First-principles data

Calculations on chalcopyrite CuAlS2 [I-42d] (-3% biaxial strain in the (110) plane) with GGA-PBEsol yield an atomic volume of 17.4 Å³/atom. Experiment gives unstrained CuAlS2 (I-42d) a volume of 18.57 Å³/atom (diffraction).

With HISS+SOC, we obtain for LaAg3Si2 [Cmmm] (on the lattice of LaAg3Al2) a density of electronic states g(E) within roughly 0.2 eV on either side of the Fermi level of 0.327 states/eV per atom.

Calculations on tetragonal Ni6 Sb1 Si1 [No. 123] with GGA-PBEsol (remark: without LO-TO splitting) yield a highest Γ-point phonon frequency of 325 cm⁻¹.

Calculations on rhombohedral Cd4 Mg1 Se5 [No. 160] with vdW-DF-cx (remark: doubtful: it includes the strain energy of another functional's geometry) yield a formation energy of -0.67 eV per atom.

With r²SCAN, we obtain for Au2Zn3 [P-3m1] a density of electronic states g(E) within roughly 0.2 eV on either side of the Fermi level of 0.295 states/eV per atom.

Calculations on tetragonal In1 Mg3 N3 [No. 123] with GGA-PBEsol yield a lowest q = 0 optical phonon frequency ν_opt (minus sign if imaginary) of 98.82 cm⁻¹.

With GGA-PBEsol, we obtain for tetragonal Cd1 K2 S4 Sn1 [No. 121] (pressure: 3 GPa) a static k value of 8.9.

With B1WC, we obtain for GaAl2N3 [P-3m1] (+1% uniaxial strain along [11-20]) a calculated smallest direct gap of 5.381 eV. When GaAl2N3 (alloy, P63mc) is measured, the band gap is 4.87 eV (film, optical transmittance and reflectance).

With MACE-MPA-0 (machine-learned potential), we obtain for tetragonal Al3 Co4 In3 Mn2 [No. 139] (remark: without LO-TO splitting) a highest Γ-point phonon frequency of 280 cm⁻¹.

Calculations on 3R-YCuO2 (+2.4% (0001) biaxial strain) with B3LYP yield a calculated band-gap energy of 4.38 eV. In experiments on unstrained YCuO2 (phase not stated), the optical gap is 3.5 eV.

With optB88-vdW, we obtain for orthorhombic La2 Pd3 Rh1 Ti4 [No. 38] (remark: doubtful: it includes the strain energy of another functional's geometry) a formation energy of -0.55 eV per atom.

With r²SCAN, we obtain for trigonal Hf2 N5 Ta1 W2 [No. 156] (using the Ti2TaW2N5 cell parameters) a room-temperature resistivity of 33.8 μΩ·cm.

With HSE, we obtain for beta-cristobalite SiO2 [No. 122] a calculated band-gap energy of 7.65 eV. As measured, SiO2 (quartz, P3121) has a band gap of 9.0 eV (approximate).

Calculations on tetragonal Cu1 Mn1 Zn6 [No. 123] (under biaxial strain of +2% in the (001) plane, other dimensions fixed) with r²SCAN yield a density of electronic states g(E) within roughly 0.2 eV on either side of the Fermi level of 0.264 states/eV per atom, a spin polarisation in the vicinity of the Fermi level of -24.70 %, a maximum local spin moment of 3.775 μB, a strain energy of 7.163 meV/atom and a mean in-plane normal stress in the tension-positive convention of 3.954 GPa.

Calculations on monoclinic Fe1 Ni5 [No. 10] with HSE12 yield a total magnetic moment per atom of 1.33 Bohr magnetons per atom.

With DFT-LDA, we obtain for tetragonal Fe1 Mn2 Ta3 [No. 123] (remark: doubtful: it includes the strain energy of another functional's geometry) a formation energy of -0.25 eV per atom.